DFT results

Q: What does r2SCAN+U+rVV10 shifted to the HSE06 gap give for Li2Mn(SO4)2·2H2O (space group P21/c)?
A: The energy at which direct absorption first reaches 1 per micrometre is 6.70 eV, the calculated absorption onset relative to the band gap is 0.54 eV, the energy at which direct absorption first reaches 10 per micrometre is 8.90 eV, the 589 nm absorption coefficient due to k-conserving transitions is 0.00 per μm and the maximum theoretical PV efficiency for a 0.5-micrometer-thick absorber (direct absorption only) is 0.0 %.

Task: estimate the r²SCAN result for YZr3 (space group P6_3/mmc, hexagonal).
Answer: ratio of absorption cross-section to particle volume for a small sphere suspended in water at wavelengths of 400 to 700 nm 13 μm²/μm³ and ratio of absorption cross-section to particle volume for a small sphere suspended in water at wavelengths of 700 to 1350 nm 4.3 μm²/μm³

Q: What does r²SCAN give for breathing pyrochlore LiGaCr4S8?
A: The average spin moment ms per Cr site including the moments it induces is 3 μ_B.

Task: estimate the r2SCAN+rVV10 result for Na2Sc2PaSe6 (space group C2/m, monoclinic).
Answer: conduction-band effective mass 1.10 m_e

Q: What does r2SCAN+U+rVV10 give for (NH4)2Cu3(PO3F)4 (space group P2_1/c, monoclinic)?
A: The AFM ordering temperature (TN) is 3.9 K, the TMF is 16 K, the Weiss temperature is -14 K, the bandwidth of spin-wave excitations is 7.7 meV and the spin-wave velocity vsw (maximum) is 2.5 km/s.

Q: What does r2SCAN+rVV10 give for Cs4CaGe3Br12 (space group Im-3m, cubic)?
A: The energy separation between the two highest valence bands is 1.15 eV.

Task: estimate the r²SCAN result for PdIrTeO6 (space group P-31c).
Answer: magnetic moment 0.11 μ_B/atom

Task: estimate the r²SCAN result for ZrTiCu (space group I4mm, tetragonal).
Answer: interband ε2 at 3 eV 11 and interband ε2 at 5 eV 8.9

Q: What does r²SCAN give for MgRhZn (space group Imma, orthorhombic)?
A: The N_4d(EF) of Rh in states/(eV·Rh atom) is 0.50 and the N_3d(EF) of Zn in states/(eV·Zn atom) is 0.013.

Task: estimate the r²SCAN result for Ta2Ru5SnB2 (space group P4/mbm, tetragonal).
Answer: N_5d(EF) of Ta in states/(eV·Ta atom) 0.52, N_4d(EF) of Ru in states/(eV·Ru atom) 0.28, N_5s(EF) of Sn in states/(eV·Sn atom) 0.008, N_5p(EF) of Sn in states/(eV·Sn atom) 0.056 and N_2p(EF) of B in states/(eV·B atom) 0.079

Q: What does r2SCAN+rVV10 give for SnTe (space group Cmcm, orthorhombic)?
A: The N_5s(EF) of Sn in states/(eV·Sn atom) is 0.001, the N_5p(EF) of Sn in states/(eV·Sn atom) is 0.013, the N_5s(EF) of Te in states/(eV·Te atom) is 0.001 and the N_5p(EF) of Te in states/(eV·Te atom) is 0.002.

Q: What does r²SCAN give for Y6Ir5Au (space group Cmmm)?
A: The net μ_spin (SOC) is 0.90 μB per formula unit.

When CuMn2O4 (Fd-3m) is measured, the volume is 10.25 Å³/atom (diffraction).
Task: estimate the r2SCAN+U result for CuMn2O4 (space group Imma, orthorhombic).
Answer: average volume per atom 10.5 Å³/atom

Task: estimate the r²SCAN result for ScCu2Al (space group Fm-3m).
Answer: L* 76, a* (CIELAB colour) 5, colour coordinate b* 19 and metric chroma C*ab 19

Task: estimate the r²SCAN result for Dy2Al3Si2 (space group C2/m).
Answer: L* 80, a* (CIELAB colour) 0.00, colour coordinate b* -1 and metric chroma C*ab 1

Q: What does r2SCAN+rVV10 give for MgPtSe2 (space group Immm)?
A: The Pt 5d PDOS per atom integrated over occupied states is 8.8, the DOS-weighted average of E − EF over occupied Pt 5d states is -3.62 eV, the Se 4p PDOS per atom integrated over occupied states is 4.6 and the DOS-weighted average of E − EF over occupied Se 4p states is -3.19 eV.

Q: What does r2SCAN+rVV10 give for Ba5Te4I (space group Immm, orthorhombic)?
A: The average volume per atom is 42.7 Å³/atom.

Task: estimate the r²SCAN result for Ba2Pd4AgSb3 (space group P-4m2, tetragonal).
Answer: formation energy from the elements -0.79 eV/atom

Task: estimate the r2SCAN+U+rVV10 result for Fr2NaMoBr6 (space group Fm-3m, cubic).
Answer: n-type DOS effective mass 0.86 m_e, effective density of states for electrons at room temperature 2e+19 cm^-3, energy separation to the next conduction band of the same spin 0.28 eV, hole effective mass mh* 2.7 m_e, valence-band density-of-states effective mass 3.4 m_e and effective density of states in the valence band at room temperature 1.6e+20 cm^-3

Q: What does r²SCAN give for Sc5Rh4Pt (space group P4/mmm, tetragonal)?
A: The optical dielectric constant (real part, 633 nm) is -6.1 and the absorptive part ε2 of the complex permittivity for 633 nm light is 9.9.

Task: estimate the r²SCAN result for La3AuSiS7 (space group P6_3, hexagonal).
Answer: electric field gradient Vzz at La -7.82 ×10²¹ V/m², electric field gradient asymmetry η at the lanthanum nucleus 0.92, magnitude of e²qQ/h at the La site 39.0 MHz, highest pure quadrupole resonance frequency of lanthanum 7.58 MHz, electric field gradient Vzz at Si -0.95 ×10²¹ V/m² and electric field gradient asymmetry η at the silicon nucleus 0.00

Q: What does r²SCAN give for La3Au2Sn4 (space group C2/m, monoclinic)?
A: The optical dielectric constant (real part, 633 nm) is 3.9 and the absorptive part ε2 of the complex permittivity for 633 nm light is 15.

Task: estimate the r²SCAN result for Sr2Pt3In5 (space group Cmc2_1, orthorhombic).
Answer: shortest Pt–In distance 2.74 angstrom and shortest Sr–Pt distance 2.97 angstrom

Q: What does r²SCAN give for ScAu8Zn4 (space group I4/mmm, tetragonal)?
A: The average volume per atom is 17.2 Å³/atom.

Q: What does r²SCAN give for Mg6CuSi (space group Amm2)?
A: The bare conduction-electron plasma energy Ep is 5.47 eV, the lowest principal unscreened plasma frequency is 5.22 eV, the energy of the lowest plasmon mode is 12.32 eV, the LSPR quality factor −ε′/ε″ (λ = 633 nm) is 0.98, the solar energy absorption of an opaque layer is 23 % and the daylight transmission at 10 nm thickness is 20 %.

Q: What does r²SCAN give for TaFe2B (space group Cmcm, orthorhombic)?
A: The magnitude of ms(Fe) with SOC is 1.88 μ_B.

Q: What does r2SCAN+rVV10 give for BP2H5 (space group P1, triclinic)?
A: The formation energy from the elements is -0.07 eV/atom.

Q: What does r2SCAN+rVV10 give for Cs3YAc2S6 (space group C2/m, monoclinic)?
A: The hole eff. mass (13° from a) is 1.7 m_e, the hole mass along the b-axis is 2.3 m_e and the m* of holes at 13° from the normal to (001) is 3.2 m_e.

Task: estimate the r²SCAN result for Sr4MgZn2 (space group R-3m, rhombohedral).
Answer: ratio of absorption cross-section to particle volume for a small sphere suspended in water at wavelengths of 400 to 700 nm 38 μm²/μm³ and ratio of absorption cross-section to particle volume for a small sphere suspended in water at wavelengths of 700 to 1350 nm 8.8 μm²/μm³

Q: What does r2SCAN+U give for Ti11O14 (space group P-1, triclinic)?
A: The mean Bader basin volume V_Bader of Ti is 8.5 Å^3 and the mean Bader basin volume V_Bader of O is 12.1 Å^3.

Q: What does r2SCAN+rVV10 give for RbLiLa2Se4 (space group Cmcm)?
A: The shortest Li–Se distance is 2.52 angstrom, the shortest La–Se distance is 2.97 angstrom and the shortest Rb–Se distance is 3.45 angstrom.

Task: estimate the r2SCAN+rVV10 result for La2TeS (space group R-3m, rhombohedral).
Answer: electric field gradient Vzz at S -0.14 ×10²¹ V/m², electric field gradient asymmetry η at the sulfur nucleus 0.00, magnitude of e²qQ/h at the S site 0.233 MHz and highest pure quadrupole resonance frequency of sulfur 0.116 MHz